First-principles data

Ga5SiTe4 in I4/m
functional: HSE06 hybrid DFT
volume: 26.0 Å³/atom

monoclinic Ge1 O4 Ti1 in Cm
functional: optPBE-vdW
volume: 11.8 Å³/atom

rhombohedral Br3 Li1 Na2 O3 W1 in R3
functional: HSE06 hybrid DFT
volume: 19.8 Å³/atom

PtB2SiO6 in R-3
functional: r2SCAN meta-GGA
volume: 9.0 Å³/atom

Mg4Sb2S in I4/mmm
functional: PET-MAD-S 1.6 (machine-learned potential)
volume: 24.0 Å³/atom

8H-zinc sulfide in P6$_{3}$mc, -2.4% (11$\bar{2}$0) biaxial strain
functional: Stillinger-Weber (force field)
volume: 19.4 Å³/atom
experiment: unstrained ZnS (8-layer polytype, P63mc): volume 19.71 Å³/atom (diffraction)

tetragonal As2 Cu1 In3 S2 in P$\bar{4}$m2
functional: PET-MAD-S 1.6 (machine-learned potential)
volume: 24.7 Å³/atom

monoclinic Al6 Nb1 in C2/m
functional: DFT (PBEsol)
volume: 16.4 Å³/atom

tetragonal Co1 Ge4 Mn3 Y2 in P$\bar{4}$m2
functional: DFT (PBEsol)
volume: 16.0 Å³/atom

tetragonal In3 Zr1 in I4/mmm
functional: OFR2
volume: 21.9 Å³/atom

trigonal barium disilicide in P$\bar{3}$m1, -0.8% [11$\bar{2}$0] uniaxial strain
functional: SevenNet-l3i5 (machine-learned potential)
volume: 25.8 Å³/atom
experiment: unstrained BaSi2 (P-3m1): volume 25.20 Å³/atom (diffraction)

Co2PtPd in Pmmm
functional: PET-OMat-S (machine-learned potential)
volume: 13.4 Å³/atom